First-principles data

| formula | space group | system | theory | remark | result | measured |
|---|---|---|---|---|---|---|
| FeCrB7C | Pm | - | PBE | - | mean density of states in a window of roughly ±0.2 eV centred on EF 0.376 states/eV per atom | - |
| ordered Ga0.5Al0.5Bi | No. 156 | -3% axial strain in the [0001] direction | PW91 | - | mean density of states in a window of roughly ±0.2 eV centred on EF 0.046 states/eV per atom | - |
| rutile VO2 | - | - | PBEsol | - | mean density of states in a window of roughly ±0.2 eV centred on EF 0.503 states/eV per atom; spin polarisation near the Fermi level 83.05 %; maximum site-projected spin moment 1.015 μB | - |
| IrPd2NiGe2 | No. 115 | - | PBE | - | mean density of states in a window of roughly ±0.2 eV centred on EF 0.386 states/eV per atom | - |
| L1₁-ordered PtCu | - | -1% axial strain in the [0001] direction | PBE | - | mean density of states in a window of roughly ±0.2 eV centred on EF 0.444 states/eV per atom; avg. Fermi velocity vF 7.110 10⁵ m/s; strain energy per atom 1.237 meV per atom; uniaxial stress (tension positive) -2.374 GPa | - |
| TaWCu6 | P-6m2 | - | optB88-vdW | - | mean density of states in a window of roughly ±0.2 eV centred on EF 0.767 states/eV per atom | - |
| NbSb2 | No. 12 | biaxially strained by -3.6% in the (010) plane | SCAN | - | mean density of states in a window of roughly ±0.2 eV centred on EF 0.194 states/eV per atom | - |
| InBSb2 | No. 160 | external pressure of 1.5 GPa | PBEsol | - | mean density of states in a window of roughly ±0.2 eV centred on EF 0.243 states/eV per atom | - |
| rock-salt ZrN | Fm-3m | - | r²SCAN | - | mean density of states in a window of roughly ±0.2 eV centred on EF 0.324 states/eV per atom; avg. Fermi velocity vF 10.47 10⁵ m/s; arithmetic mean of the Voigt and Reuss shear moduli 159.7 GPa; aggregate Young's modulus Y (VRH) 398.8 GPa; single-crystal elastic constant C11 561.2 GPa; single-crystal elastic constant C12 116.2 GPa | shear modulus 159 GPa (NaCl type), Young's modulus 510 GPa (fcc), C11 471 GPa (295 K, neutron scattering), C12 88 GPa (295 K, neutron scattering) |
| PtNi3Si4 | No. 6 | - | WC | - | mean density of states in a window of roughly ±0.2 eV centred on EF 0.280 states/eV per atom | - |
| MoTe2 | - | two-dimensional structure, biaxial in-plane strain ε = +6% | revPBE | - | mean density of states in a window of roughly ±0.2 eV centred on EF 0.408 states/eV per atom | - |
| FeZn3Ni3Ge | No. 99 | using the FeCo3Ni3Ge cell parameters | PBE+rVV10L | - | mean density of states in a window of roughly ±0.2 eV centred on EF 0.700 states/eV per atom; spin polarisation near the Fermi level -30.38 %; maximum site-projected spin moment 2.085 μB | - |
| HfTaNbSi3 | No. 107 | - | SCAN | - | mean density of states in a window of roughly ±0.2 eV centred on EF 0.564 states/eV per atom | - |
| Cr2VAs2I2 | No. 12 | +0.8% axial strain in the [001] direction | PBEsol | - | mean density of states in a window of roughly ±0.2 eV centred on EF 0.382 states/eV per atom; spin polarisation near the Fermi level 46.87 %; maximum site-projected spin moment 2.931 μB; strain energy per atom 0.148 meV per atom; uniaxial stress (tension positive) 0.322 GPa | - |
| Ti2MoAl5 | Pmm2 | - | PBE | - | mean density of states in a window of roughly ±0.2 eV centred on EF 0.584 states/eV per atom | - |
| BaSi | Cmcm | at 1.5 GPa | PBE | - | mean density of states in a window of roughly ±0.2 eV centred on EF 0.313 states/eV per atom | - |
| AuAg | No. 187 | - | PBE+SOC | doubtful | mean density of states in a window of roughly ±0.2 eV centred on EF 0.311 states/eV per atom | - |
| ThHg2 | No. 194 | (10-10) biaxial strain, ε∥ = -3.6%, ε⊥ = 0 | optB88-vdW | - | mean density of states in a window of roughly ±0.2 eV centred on EF 0.513 states/eV per atom | - |
| Sn2CO | No. 166 | - | LDA (VWN) | - | mean density of states in a window of roughly ±0.2 eV centred on EF 0.393 states/eV per atom; avg. Fermi velocity vF 6.147 10⁵ m/s | - |
| Ag3Cu2NiSn2 | No. 25 | (010) biaxial strain, ε∥ = -1.5%, ε⊥ = 0 | PBEsol | - | mean density of states in a window of roughly ±0.2 eV centred on EF 0.333 states/eV per atom; average in-plane normal stress (+ tensile, − compressive) -4.439 GPa | - |
| SbGaAs2 | No. 115 | - | r²SCAN | - | mean density of states in a window of roughly ±0.2 eV centred on EF 0.427 states/eV per atom; avg. Fermi velocity vF 5.680 10⁵ m/s | - |
| In2PtBi2 | C2/c | +3.6% biaxial strain in the (001) plane | PBEsol | doubtful | mean density of states in a window of roughly ±0.2 eV centred on EF 0.542 states/eV per atom | - |
| MgSc2Al | No. 225 | - | LDA | - | mean density of states in a window of roughly ±0.2 eV centred on EF 0.673 states/eV per atom; avg. Fermi velocity vF 3.065 10⁵ m/s | - |
| D03 Fe3Ga | - | - | PBE | - | mean density of states in a window of roughly ±0.2 eV centred on EF 0.942 states/eV per atom; avg. Fermi velocity vF 2.521 10⁵ m/s; spin polarisation near the Fermi level -45.26 %; single-crystal elastic constant C11 154.2 GPa; single-crystal elastic constant C12 156.2 GPa; single-crystal elastic constant C44 127.9 GPa | - |
| gamma-TiCu | P4/nmm | - | WC | - | mean density of states in a window of roughly ±0.2 eV centred on EF 0.622 states/eV per atom; avg. Fermi velocity vF 3.838 10⁵ m/s | - |
| AuAgSn3 | No. 5 | +4.5% strain along [100], no Poisson relaxation | PBE | - | mean density of states in a window of roughly ±0.2 eV centred on EF 0.390 states/eV per atom | - |
| NdTiO2S | No. 123 | - | PBE | - | mean density of states in a window of roughly ±0.2 eV centred on EF 0.925 states/eV per atom; spin polarisation near the Fermi level 72.99 %; maximum site-projected spin moment 3.234 μB | - |
| WAlN2 | No. 194 | - | LDA | - | mean density of states in a window of roughly ±0.2 eV centred on EF 0.316 states/eV per atom | - |
| TaNbC2 | P-6m2 | on the lattice of TaNbN2 | WC | doubtful | mean density of states in a window of roughly ±0.2 eV centred on EF 0.245 states/eV per atom | - |
| rutile-type RuO2 | - | - | LDA | - | mean density of states in a window of roughly ±0.2 eV centred on EF 0.568 states/eV per atom | - |
| NbSiC2 | P63mc | - | r²SCAN | - | mean density of states in a window of roughly ±0.2 eV centred on EF 0.411 states/eV per atom | - |
| PbSiGe2 | No. 25 | +4.5% strain along [100], no Poisson relaxation | PBE | doubtful | mean density of states in a window of roughly ±0.2 eV centred on EF 0.120 states/eV per atom | - |